Calculated properties

hcp rubidium was studied in PBE, where its computed band gap equals 0.00 eV. Experiment gives Rb (phase not stated) a band gap of 0 eV (a metal, no gap).

Within PET-OMat-S (machine-learned potential), BiFeO2S (space group P4mm) (+1.5% uniaxial strain along [110]) is found to have a ΔE vs. the undeformed cell of 1.920 meV atom⁻¹ and a stress along the uniaxial loading direction (positive for tension) of 2.470 GPa.

Within PBE, NiTiSi4 (space group F222) is found to have a computed band gap of 0.00 eV.

yttrium orthoaluminate (space group R32) (ε_biax = +2% in the (0001) plane, all other strains zero) was studied in PBE+D2, where its computed band gap equals 3.89 eV.

NiPtCoCu (space group Pmmm) was studied in TPSS, where its net magnetization equals 0.76 Bohr magnetons per atom.

CdHgSeTe (space group R3m) (at 3 GPa) was studied in r2SCAN (remark: doubtful: the gap is so narrow that the bands may be crossed or inverted), where its computed minimum direct band gap equals 0.087 eV.

Within PBEsol, a free-standing 2D crystal of antimony(III) sulfide is found to have a valence band maximum below the vacuum level of 5.37 eV.

Within PBE0, CdNiCl4 (space group C2/m) (+1.2% uniaxial strain along [010]) is found to have a computed band gap of 5.10 eV.

Within PBE+D3, monoclinic InSe (space group C2/m) (+2.25% uniaxial strain along [010]) is found to have a lowest Γ-point phonon frequency excluding acoustic modes (imaginary reported as negative) of 49.92 cm⁻¹.

tetragonal LaC2 (space group I4/mmm) was studied in PET-OMat-S (machine-learned potential) (remark: without LO-TO splitting), where its highest optical phonon frequency at Γ equals 1646 cm⁻¹.

Within PBE+U, Fe3MgRb4F12 (space group C222) is found to have a highest spin magnetic moment among all atomic sites of 3.800 Bohr magnetons.

Within GFN1-xTB (tight binding), hexagonal diamond silicon (space group P63/mmc) is found to have a Debye temperature (elastic) of 543.9 K. As measured, Si (phase not stated) has a Debye temperature of 645 K (low-temperature value).

Within PBE, Co4AlTa (space group F-43m) is found to have a N(E) within ~0.2 eV of EF of 1.229 states/eV per atom.

NbMnP2 (space group P-3m1) was studied in PET-OMat-S (machine-learned potential), where its Voigt–Reuss–Hill shear modulus equals 90.21 GPa, its polycrystalline Young's modulus (Hill) equals 222.9 GPa, its elastic stiffness c11 equals 183.1 GPa, its elastic stiffness c12 equals 67.78 GPa, its elastic stiffness c13 equals 137.9 GPa and its elastic stiffness c33 equals 349.4 GPa.

Within PBEsol, a free-standing 2D crystal of VHfS2Se2 is found to have a net magnetization of 0.18 Bohr magnetons per atom.

bismuth-I was studied in LDA, where its cell length a equals 4.491 Å, its cell length c equals 11.49 Å, its mass density equals 10.38 g/cc and its nearest-neighbor distance averaged over all atoms equals 3.055 Å. Measurements on it find a = 4.55, c = 11.862 Å (rhombohedral) and a density of 9.8 g/cm³ (A7, 293 K).

Zn7MgSe8 (space group Pm) was studied in PBE (remark: doubtful: it includes the strain energy of another functional's geometry), where its enthalpy of formation equals -0.76 eV per atom.

Within PET-MAD-S 1.6 (machine-learned potential), NbMo5 (space group Cmmm) (-1% biaxial strain in the (001) plane) is found to have a ΔE vs. the undeformed cell of 3.396 meV atom⁻¹ and a mean in-plane normal stress in the tension-positive convention of -3.392 GPa.

Within PBE+D3(BJ), beta-Si3N4 (space group P63/m) (+2.25% biaxial strain in the (11-20) plane) is found to have a cell volume per atom of 10.8 Å^3/atom. When unstrained Si3N4 (P63/m) is measured, the volume is 10.39 Å³/atom (200 K, diffraction).

Within AM05, alpha-germanium monotelluride (space group R3m) is found to have a cell volume per atom of 26.4 Å^3/atom. Measurements on GeTe (Fm-3m) find a volume of 26.81 Å³/atom (diffraction).

Within LDA, MgSnSiGeN4 (space group Cm) ((001)-plane biaxial strain: +1%) is found to have an effective mass of electrons of 0.55 m₀.

Within PET-OMat-S (machine-learned potential), Ca3Mg3Gd2 (space group R-3m) (remark: without LO-TO splitting) is found to have a highest optical phonon frequency at Γ of 226 cm⁻¹.

Within SevenNet-l3i5 (machine-learned potential), copper germanium selenide (space group Cm) is found to have a bulk modulus B of 56 GPa.

Within LDA, CuCsF2 (space group R-3m) is found to have a computed minimum direct band gap of 0.350 eV.

Within PET-OMat-S (machine-learned potential), ZnMn2S3 (space group C2/c) (remark: not the ground state) is found to have a transverse wave speed cT in a polycrystalline solid of 2.980 km/s and a Debye temperature (elastic) of 381.4 K.

Cd2Co9Ca (space group P4/mbm) was studied in PBE, where its cell volume per atom equals 13.9 Å^3/atom.

Within r2SCAN, SiC (space group Pmma) is found to have a cell volume per atom of 10.6 Å^3/atom. In experiments on SiC (R3m), the volume is 10.33 Å³/atom (diffraction).

AuLiO (space group I4/mmm) (in the unit cell of LiAgO) was studied in MACE-MPA-0+D3(BJ) (machine-learned potential), where its lowest Γ-point phonon frequency excluding acoustic modes (imaginary reported as negative) equals 56.50 cm⁻¹.

Within PBEsol, lanthanum lutetium oxide (space group R-3c) is found to have an effective mass of electrons of 0.60 m₀.

Within rigid-ion Morse (force field), alpha-lithium metaaluminate is found to have a cell volume per atom of 7.9 Å^3/atom. Experimentally, LiAlO2 (P41212) has a volume of 10.43 Å³/atom (345 K, diffraction).

TiZrTe4 (space group P-3m1) was studied in LDA, where its computed band gap equals 0.00 eV.

NiPdPtFe (space group Pmmm) (+2% strain along the [010] axis, no transverse cell relaxation) was studied in LDA, where its N(E) within ~0.2 eV of EF equals 0.932 states/eV per atom, its avg. Fermi velocity vF equals 2.952 10⁵ m/s, its spin polarisation in the vicinity of the Fermi level equals -54.99 % and its highest spin magnetic moment among all atomic sites equals 3.152 Bohr magnetons.